LiPd₄In [F4̄3m] was studied in PET-MAD-S 1.6 (machine-learned potential), where its bulk modulus equals 115 GPa.
When MgS (Fm-3m) is measured, the bulk modulus is 78.9 GPa (powder, high-pressure equation of state). wurtzite magnesium monosulfide [P6₃mc] was studied in r2SCAN, where its bulk modulus equals 60 GPa.
Nb₆TlIn [P4̄m2] ((2,2) superlattice) was studied in SevenNet-0 (machine-learned potential), where its bulk modulus equals 155 GPa.
Within PET-OMat-S (machine-learned potential), CaLaCuSe₃ [P2₁/m] is found to have a bulk modulus of 45 GPa.
LaCo₂BC [I4mm] was studied in SevenNet-l3i5 (machine-learned potential), where its bulk modulus equals 139 GPa.
Nb₂Ni₃ [P4/nmm] was studied in MACE-MPA-0 (machine-learned potential), where its bulk modulus equals 166 GPa.
Within SevenNet-l3i5 (machine-learned potential), TiPtPdAu [I-4m2] is found to have a bulk modulus of 189 GPa.
K2AlRhSeS3 [Cm] (1 + 1 superlattice) was studied in PBEsol, where its bulk modulus equals 61 GPa.
LaCuHgAu [C2/m] ((2,2) superlattice) was studied in PET-MAD-S 1.6 (machine-learned potential), where its bulk modulus equals 72 GPa.
Within PET-MAD-S 1.6 (machine-learned potential), AlAg [P-6m2] (3 + 3 superlattice) is found to have a bulk modulus of 90 GPa.
Ru₂BiSb [P2₁/c] ((2,2) superlattice) was studied in SevenNet-0 (machine-learned potential), where its bulk modulus equals 122 GPa.
Within PET-OMat-S (machine-learned potential), SrCaNi₂Sn₂Ge₄ [Amm2] ((1,1) superlattice) is found to have a bulk modulus of 69 GPa.